Task: estimate the PW91 result for a sheet of MoTaSe4 (remark: doubtful: it includes the strain energy of another functional's geometry).
Answer: formation energy per atom -0.7 eV per atom

Task: estimate the rev-vdW-DF2 result for Sc2Ge2Te5 in No. 164 (+1% uniaxial strain along [1-100]).
Answer: length of lattice vector a 4.198 Å, c lattice constant 17.01 Å, crystallographic density D_x 5.617 g/cm³, average nearest-neighbor distance 2.918 Å, minimum first-shell coordination distance d_min of Te 2.844 Å and d_max from Te to its first coordination shell 3.080 Å

Q: What does PW91 give for a two-dimensional (2D) nanosheet of MgGeI4 (on the lattice of CdGeI4)?
A: The electron affinity (EA) is 3.4 eV.

Task: estimate the r²SCAN result for Au3In4Sn2 in No. 164 (P-3m1 order with 67% unlike pairs).
Answer: cell volume per atom 24 Å³ per atom

Task: estimate the EAM (force field) result for FeCo2Ni in I4/mmm (remark: without LO-TO splitting).
Answer: top zone-centre optical mode 312 cm-1

Q: What does rev-vdW-DF2 give for ScBN2 in No. 187?
A: The formation energy per atom is 0.0 eV per atom.

Task: estimate the GGA-PBEsol result for zinc-blende mercuric selenide in No. 216 (remark: without LO-TO splitting).
Answer: top zone-centre optical mode 125 cm-1
As measured, it has a highest zone-centre phonon of 132 cm⁻¹ (far-infrared reflectivity).

Q: What does GGA-PBE give for Ti3C2Si in P63/mmc (+3% biaxial strain in the (0001) plane, other dimensions held)?
A: The average nearest-neighbor distance is 2.249 Å, the minimum first-shell coordination distance d_min of Ti is 2.126 Å and the d_max from Ti to its first coordination shell is 2.234 Å.

Task: estimate the LDA result for Ga6AlSb7 in Imm2 (at 1.5 GPa).
Answer: cell volume per atom 27 Å³ per atom

Task: estimate the GGA-PBE result for LuNi2Si2 in I4/mmm.
Answer: ρ_0λ along c 7.034 10⁻¹⁶ Ω m²

Task: estimate the PET-OMAD-S (machine-learned potential) result for Li6CSe in P-6m2.
Answer: cell volume per atom 13 Å³ per atom

Q: What does PET-MAD-S 1.6+D3(BJ) (machine-learned potential) give for MgSnO2 in No. 74 (at 4 GPa)?
A: The cell volume per atom is 15 Å³ per atom.